Calculated properties

sodium plumbite (P2_12_12_1)
functional: GGA-PBEsol
enthalpy of formation: -1.27 eV per atom

ordered CdSe0.375Te0.625 (Pm), Pm-ordered, unlike-pair fraction 46%
functional: r2SCAN meta-GGA
enthalpy of formation: -0.62 eV per atom

Mg2AsTe2 (P6_3/mmc)
functional: PET-OMat-S (machine-learned potential)
remark: doubtful: it includes the strain energy of another functional's geometry
enthalpy of formation: -0.27 eV per atom

ceric oxide (P4_2/mnm)
functional: GGA-PBEsol
enthalpy of formation: -3.27 eV per atom
experiment: CeO2 (Fm-3m): formation enthalpy -1090 kJ/mol (powder, calorimetry)